Simulation summary

When tetragonal HZO in P-4m2, tetragonal is calculated with r²SCAN+rVV10, the net moment is 0.00 μB/atom. When orthorhombic K2MgO2 in Ibam, orthorhombic is calculated with HSE06, the energy of formation is -1.71 eV/atom. We ran r2SCAN on hexagonal Ti5Si3C in P63/mcm, hexagonal and found that its net moment is 0.00 μB/atom. When rhombohedral Zn4In8Se15S in R3m, rhombohedral is calculated with r2SCAN, the energy of formation is -0.72 eV/atom. When the (0 1 0) face of monoclinic LiCu3AlSbO6 in C2/c, monoclinic is calculated with r2SCAN, the surface energy is 1.03 J/m2. When orthorhombic Zn2GaO2N in Cmc21, orthorhombic is calculated with HSE06, the energy of formation is -1.20 eV/atom. When the (1 1 1) face of monoclinic Rb2GdScO4 in P2/m, monoclinic is calculated with r²SCAN+rVV10, the ionization energy is 3.47 eV. We ran r²SCAN+rVV10 on cubic Na6O(SO4)2 in Fm-3m, cubic and found that its calculated band gap is 3.63 eV. We ran r2SCAN on monoclinic PbZrO4 in P2/c, monoclinic and found that its calculated band gap is 2.30 eV. When TlTi4V2O4N4 in P21 is calculated with r2SCAN, the density is 5.79 g/cm³, the cohesive energy is 6.18 eV/atom and the states at Fermi level is 0.334 per eV per atom. When monoclinic Ba2Pt(OH)2S2 in C2/m, monoclinic is calculated with r2SCAN, the volume is 18.9 Å³/atom. When SmAlO3 in Pnma is calculated with r2SCAN, the electronic permittivity by r2SCAN is 4.09. We ran OFR2 on Mg2Zr3N5 in C2/m and found that its net moment is 0.00 μB/atom. When the (1 0 1) face of tetragonal Ca4MgSn3 in I4/mcm, tetragonal is calculated with r2SCAN, the surface energy is 0.79 J/m2. When Zr6B4AsN3 in P-6m2 is calculated with r2SCAN, the shear modulus is 141 GPa and the Young's modulus is 349 GPa. We ran r2SCAN on cubic Ni4GaAl3 in Im-3m, cubic and found that its net moment is 0.00 μB/atom. When BeAl2SnN4 in Pmn21 is calculated with r2SCAN, the volume is 10.7 Å³/atom. We ran r2SCAN on tetragonal W2Tc6ZnSi15 in I4mm, tetragonal and found that its shear modulus is 136 GPa and its Young's modulus is 340 GPa. Experiment gives MgAl2O4 (Fd-3m) a volume of 9.87 Å³/atom (diffraction). We ran r²SCAN+U on orthorhombic magnesium aluminum oxide in Imma, orthorhombic and found that its volume is 9.3 Å³/atom. When hexagonal PbTa2PS2 in P-6m2, hexagonal is calculated with r2SCAN, the energy of formation is -1.01 eV/atom. When the (0001) face of hexagonal TlPa3O8 in P63/mmc, hexagonal is calculated with r²SCAN+rVV10, the surface energy is 0.37 J/m2. We ran r2SCAN on orthorhombic SrCaCu4 in Immm, orthorhombic and found that its density is 5.12 g/cm³, its cohesive energy is 3.29 eV/atom and its states at Fermi level is 0.376 per eV per atom. When triclinic Cu2BeSiSe2S2 in P1, triclinic is calculated with HSE06, the calculated band gap is 2.76 eV. When orthorhombic Ba4Cu3O6(CO3) in Imm2, orthorhombic is calculated with r²SCAN+U, the largest atomic moment is 0.55 μB and the magnetisation is 0.00 T.